Simulation summary

| crystal | symmetry | system | theory | remark | result | experiment |
|---|---|---|---|---|---|---|
| zirconium molybdenum nitride (Zr<sub>2</sub>MoN<sub>3</sub>) | C2/m | neutral Mo monovacancy, 36-atom cell, μ<sub>i</sub> = μ<sub>i</sub>(pure element) | DFT (r2SCAN) | - | formation enthalpy 0.99 eV | - |
| Cd<sub>3</sub>Zn<sub>2</sub>Se<sub>2</sub>Te<sub>3</sub> | Imm2 | - | hybrid DFT (HSE06) | - | atomic volume 30.1 Å³/atom | - |
| ordered SnS<sub>1.5</sub>Se<sub>0.5</sub> | P-1 | two-dimensional crystal, number of layers: 2 | HSE06+D3 | - | VBM depth below vacuum 7.04 eV | - |
| rubidium cadmium zinc oxide (Rb<sub>2</sub>CdZn<sub>2</sub>O<sub>4</sub>) | C2/m | - | DFT (r2SCAN) | - | E<sub>f</sub> -1.44 eV/atom | - |
| MnCoPtAl intermetallic | F-43m | (1 1 0) surface, t<sub>film</sub> = 4.2 Å | DFT (PBEsol) | doubtful | spin polarisation of the electronic states near the Fermi level -16.45 % | - |
| ZrCrGe | P31m | neutral Zr vacancy, 27-atom cell | DFT (PBEsol) | - | N(E) within ~0.4 eV of E<sub>F</sub> 0.722 states/eV per atom; spin polarisation of the electronic states near the Fermi level -0.57 %; total magnetization of the cell 15.41 μB; largest atomic spin magnetic moment 1.913 μB | - |
| Li<sub>6</sub>S<sub>2</sub>Se | I4/mmm | - | DFT (PBEsol) | - | min. optical phonon freq. at Γ (imag. as negative) 117.5 1/cm; average high-frequency dielectric constant 4.118; mean long-wavelength refractive index 2.029; optical anisotropy Δn (n<sub>e</sub> − n<sub>o</sub>) 0.000 | - |
| yttrium zirconium nitride (YZrN<sub>2</sub>) | R-3m | substitutional Ti on the Zr site, 1-in-7 replacement | DFT (r2SCAN) | - | a-axis length 3.309 angstrom; lattice constant c 16.42 angstrom; average nearest-neighbor distance at the 6-coordinate dopant site 2.259 angstrom; volumetric strain based on volume per atom -1.333 % | - |
| indium gallium aluminum phosphide (InGa<sub>3</sub>Al<sub>2</sub>P<sub>6</sub>) | C2 | neutral In on the Al site, 36-atom cell, μ<sub>i</sub> = μ<sub>i</sub>(pure element) | r2SCAN+D3(BJ)-ATM | doubtful: it includes the strain energy of another functional's geometry | formation enthalpy 0.84 eV | - |
| Ni<sub>2</sub>CuIn<sub>2</sub> intermetallic | P3m1 | (11-20) surface, t<sub>film</sub> = 4.2 Å | DFT (PBEsol) | - | specific surface energy 1.16 J m-2 | - |
| MnNi<sub>2</sub>Al<sub>3</sub> intermetallic | P4/mmm | (1 1 0) surface, t<sub>film</sub> = 5.9 Å | optPBE-vdW | - | computed electronic band gap 0.00 eV | - |
| AgC2N3 | Pnma | - | hybrid DFT (HSE06) | - | computed largest gap near E<sub>F</sub> 4.864 eV; computed occupied-unoccupied gap 4.864 eV | - |
| Sr<sub>2</sub>SbBr | I4<sub>1</sub>/amd | - | DFT (PBEsol) | - | E<sub>f</sub> -1.55 eV/atom | - |
| B11 TiAg | - | substitutional vanadium on the Ti site, 1-in-16 replacement | DFT (r2SCAN) | - | N(E) within ~0.4 eV of E<sub>F</sub> 0.603 states/eV per atom | - |
| NaCaVO4 | Cmcm | Ti substituting for V, 1 in 4 | DFT-LDA | doubtful | total magnetization of the cell 0.000 μB; largest atomic spin magnetic moment 0.000 μB | - |
| Zr<sub>4</sub>SiC<sub>2</sub> | Cmcm | - | rev-vdW-DF2 | - | N(E) within ~0.4 eV of E<sub>F</sub> 0.498 states/eV per atom | - |
| In<sub>5</sub>AlP<sub>5</sub>Sb | P3m1 | substitutional Ge on the P site (site 2 of 5), 1-in-15 replacement | DFT (r2SCAN) | doubtful: the moment doesn't fit the electron count, so bands are partly filled on this k-mesh | total magnetization of the cell 0.556 μB; largest atomic spin magnetic moment 0.048 μB | - |
| FeGaAl | I4mm | - | DFT (r2SCAN) | doubtful: the gap is so narrow that the bands may be inverted | direction-averaged hole mass m<sub>h</sub> (harmonic mean) 0.238 m₀ | - |
| Sc<sub>2</sub>Co<sub>2</sub>Zn intermetallic | - | slab model of the (100) surface, thickness ≈ 10 Å, indices referred to the ordered cell, Ni substituted for the outermost Co | hybrid DFT (HSE06) | - | computed electronic band gap 0.00 eV | - |
| VZrCN | R-3m | substitutional Mn on the vanadium site, 1-in-8 replacement | DFT (r2SCAN) | doubtful | N(E) within ~0.4 eV of E<sub>F</sub> 0.410 states/eV per atom; spin polarisation of the electronic states near the Fermi level 15.10 %; total magnetization of the cell 5.969 μB; largest atomic spin magnetic moment 3.042 μB | - |
| Ir<sub>7</sub>Ni intermetallic | Fm-3m | substitutional Mn on the Ir site (next to 12 Ir), 1-in-28 replacement | DFT (r2SCAN) | - | a-axis length 7.628 angstrom; average nearest-neighbor distance at the 12-coordinate dopant site 2.700 angstrom; volumetric strain based on volume per atom -0.235 % | - |
| CdZn<sub>3</sub>Se<sub>2</sub>Te<sub>2</sub>(11-20) surface | P3m1 | t<sub>film</sub> = 10.5 Å | rMS-RPBEl | - | VBM depth below vacuum 5.23 eV | - |
| CePdCd intermetallic | P-62m | - | hybrid DFT (HSE06) | - | net magnetic moment μ 0.37 μB/atom | - |
| MnGe (manganese monogermanide) | P2<sub>1</sub>3 | - | DFT (PBEsol) | - | N(E) within ~0.4 eV of E<sub>F</sub> 0.694 states/eV per atom; spin polarisation of the electronic states near the Fermi level -3.49 %; largest atomic spin magnetic moment 1.974 μB | ordered moment = 1.81 μB (for Mn, in a model of a helix of constant moment, at 1.8 K, by neutron diffraction, on a powder) |
| zirconium tantalum antimonide (Zr<sub>5</sub>TaSb<sub>2</sub>) | C2/c | substitutional Pb on the Sb site, 1-in-8 replacement | DFT (r2SCAN) | - | N(E) within ~0.4 eV of E<sub>F</sub> 0.795 states/eV per atom | - |
| D019 Mn3Ga | P63/mmc | Na substituting for Mn, 1 in 18 | DFT (r2SCAN) | not the ground state | a-axis length 5.525 angstrom; lattice constant c 4.471 angstrom; average nearest-neighbor distance at the 12-coordinate dopant site 2.807 angstrom; volumetric strain based on volume per atom 2.285 % | - |
| Cd2HgSeTe2 | P3m1 | - | DFT (PBEsol) | - | bulk elastic modulus 44 GPa | - |
| Hf2CSe | P63/mmc | (11-20) surface, 6.8 Å film | hybrid DFT (HSE06) | - | N(E) within ~0.2 eV of E<sub>F</sub> 0.432 states/eV per atom | - |
| AlN (aluminium nitride) | F-43m | substitutional Mo on the Al site, 1-in-16 replacement | DFT (r2SCAN) | - | a-axis length 4.400 angstrom; average nearest-neighbor distance at the 4-coordinate dopant site 2.046 angstrom; volumetric strain based on volume per atom 2.046 % | - |
| CuAsSe<sub>2</sub> | Pnma | two-dimensional crystal, 1-layer-thick film | DFT-LDA | - | electron affinity χ 4.62 eV | - |
| Ge4C | - | (11-20) film, about 7 Å thick ({110} on the underlying cubic axes), with Sn for the outermost Ge | GAM | - | E<sub>vac</sub> − E<sub>F</sub> 4.13 eV | - |
| MgYZn<sub>4</sub> intermetallic | P6/mmm | substitutional Al on the Mg site, 1-in-6 replacement | hybrid DFT (HSE06) | - | N(E) within ~0.4 eV of E<sub>F</sub> 0.367 states/eV per atom | - |